{"formula": "IrSi", "sg": "Pnma", "case": "(011) surface, outer planes as cut: Si2/Ir2/Ir2/Si2 at depths of 0.0/0.8/1.1/1.8 Å, axes: 5.6 × 3.3 × 6.3 Å", "experiment": "IrSi (Pnma): work function 5.08 eV (photoemission in UHV)", "xc": "RPBE//rev-vdW-DF2", "remark": "not checked against measurements", "work function φ [eV]": 4.64}
{"formula": "cubic Mo₃Al", "sg": "Pm3̄n", "case": "(111) surface, outer planes as cut: Al/Mo3/Al/Mo3 at depths of 0.0/0.7/1.4/2.1 Å", "xc": "r2SCAN+rVV10//rev-vdW-DF2", "remark": "not checked against measurements", "work function φ [eV]": 4.31}
{"formula": "cubic IrAl", "sg": "Pm3̄m", "case": "(100) surface, outer planes as cut: Al/Ir/Al/Ir at depths of 0.0/1.5/3.0/4.5 Å", "xc": "rev-vdW-DF2", "remark": "not checked against measurements", "work function φ [eV]": 4.53}
{"formula": "hexagonal dipalladium silicide (Pd₂Si)", "sg": "P6̄2m", "case": "(101̄1) surface, outer planes as cut: Si/PdSi/Si/Pd at depths of 0.0/0.5/1.0/1.2 Å", "experiment": "Pd2Si (P-62m): work function 5.1 eV", "xc": "rev-vdW-DF2", "remark": "not checked against measurements", "work function φ [eV]": 4.92}
{"formula": "W(110) under 3% of biaxial compression", "xc": "RPBE", "work function φ [eV]": 4.82}
{"formula": "TiN", "sg": "Fm-3m", "case": "(153) surface, unreconstructed, vicinal to N-ended (111), lowest-energy edge termination in PBEsol at midway chemical potentials, whose least coordinated atom is N with 3 neighbours, with 1 fewer N atom per period than the crystal and its terraces would have", "experiment": "TiN (Fm-3m): work function 4.5 eV (approximate value)", "xc": "LDA on rescaled PBEsol geometries", "remark": "not checked against measurements", "work function φ [eV]": 4.13}
{"formula": "RhAl", "sg": "Pm-3m", "case": "(210) surface, outer planes as cut: Al/Rh/Al/Rh at depths of 0.0/0.7/1.3/2.0 Å", "xc": "rev-vdW-DF2", "remark": "not checked against measurements", "work function φ [eV]": 4.30}
{"formula": "Ru", "sg": "P63/mmc", "case": "(30-34) surface, unreconstructed, terrace ending in a close pair of planes, vicinal to (10-11), lowest-energy edge termination in PBEsol, whose least coordinated atom is Ru with 7 neighbours", "experiment": "Ru (hcp, P63/mmc): work function 4.71 eV (298 K)", "xc": "PBEsol", "remark": "not checked against measurements", "work function φ [eV]": 4.90}
{"formula": "orthorhombic zirconium disilicide (ZrSi₂)", "sg": "Cmcm", "case": "(011) surface, outer planes as cut: Si/Si/Zr/Si2 at depths of 0.0/0.4/0.6/1.1 Å, axes: 3.7 × 14.8 × 3.7 Å", "experiment": "ZrSi2 (Cmcm): work function 3.95 eV", "xc": "RPBE//rev-vdW-DF2", "remark": "not checked against measurements; the surface reconstructs far from this termination", "work function φ [eV]": 4.23}
{"formula": "W/Mo(110) surface alloy with 0.25 ML W in the top layer", "xc": "r2SCAN+rVV10", "remark": "the added element's arrangement is assumed", "work function φ [eV]": 4.82}
{"formula": "Rh", "sg": "Fm-3m", "case": "(111) surface, unreconstructed", "experiment": "work function 5.46 eV (single crystal, (111) face, recommended value from a review of measurements)", "xc": "LDA on rescaled PBEsol geometries", "remark": "not checked against measurements", "work function φ [eV]": 5.54}
{"formula": "Ge/Ta(110) surface alloy with 0.25 ML Ge in the top layer", "xc": "PBEsol", "remark": "the clean slab's structure differs between functionals; the added element's arrangement is assumed", "work function φ [eV]": 4.36}
{"formula": "cobalt disilicide (CoSi₂)", "case": "(153) surface, fluorite structure, unreconstructed, vicinal to (111), terraces terminated by a complete Si-Co-Si trilayer, third most stable edge termination in PBEsol at mid-range chemical potentials, lowest-coordinated atom 4-fold Co, Si deficit of 1 per period relative to bulk plus terraces", "xc": "LDA on rescaled PBEsol geometries", "remark": "not checked against measurements", "work function φ [eV]": 4.69}
{"formula": "Rh2Si", "sg": "Pnma", "case": "(101) surface, outer planes as cut: Si/Si/Rh/Rh at depths of 0.0/1.0/1.3/1.5 Å, axes: 5.5 × 3.9 × 7.4 Å", "xc": "rev-vdW-DF2", "remark": "not checked against measurements", "work function φ [eV]": 4.88}
{"formula": "tetragonal niobium trialuminide (NbAl₃)", "sg": "I4/mmm", "case": "(100) surface, axes: 3.8 × 3.8 × 8.6 Å", "xc": "optB88-vdW//rev-vdW-DF2", "remark": "not checked against measurements", "work function φ [eV]": 4.53}
{"formula": "orthorhombic nickel monosilicide (NiSi)", "sg": "Pnma", "case": "(001) surface, outer planes as cut: Ni/Si/Si/Ni at depths of 0.0/0.6/1.5/2.1 Å, axes: 5.2 × 3.4 × 5.6 Å", "experiment": "NiSi (Pnma): work function 4.82 eV", "xc": "optB88-vdW//rev-vdW-DF2", "remark": "not checked against measurements", "work function φ [eV]": 4.62}